## tetragonal Cu2 S4 Sn1 Zn1 in I-4
r2SCAN results
remark: without LO-TO splitting
highest zone-center phonon: 344 cm⁻¹
experiment: highest zone-centre phonon = 352 cm⁻¹ (single crystal, polarised Raman scattering)

## tetragonal Cu1 Hf1 Ti1 in I4mm
PBEsol results
density of states within about 0.2 eV of the Fermi level: 0.606 states/eV per atom
mean Fermi velocity: 3.379 10⁵ m/s
shear modulus (Hill average): 59.30 GPa
Young's modulus (Hill average): 154.9 GPa
elastic constant C11: 211.1 GPa
elastic constant C12: 80.13 GPa

## NbMoAl in Imma
r2SCAN results
electron-phonon coupling constant λ: 0.640
electrons' mean free path at 300 K: 3.389 nm

## monoclinic Cs1 H1 S1 in P2_1/m, (010) in-plane biaxial strain of -0.5%
PBEsol results
energy relative to the unstrained cell: 0.087 meV/atom
mean in-plane stress, positive in tension: -0.096 GPa

## rhombohedral La2 O6 Pb1 Sn1 in R-3
PBEsol results
elastic Debye temperature: 314.1 K

## trigonal Ca1 Cu1 La1 Zn1 in P3m1
PET-OMat-S (machine-learned potential) results
remark: without LO-TO splitting
highest zone-center phonon: 269 cm⁻¹

## w-BN in P63mc, -2.4% uniaxial strain along [11-20]
DD-r²SCANH results
calculated band gap: 7.16 eV
experiment: unstrained BN (hexagonal, P63/mmc): band gap = 6.4 eV (approximate)

## SeO2 in P42/mbc, -1% biaxial strain in the (001) plane
r²SCAN+D3(BJ) results
lowest optical phonon at the zone centre (negative if imaginary): 47.57 cm⁻¹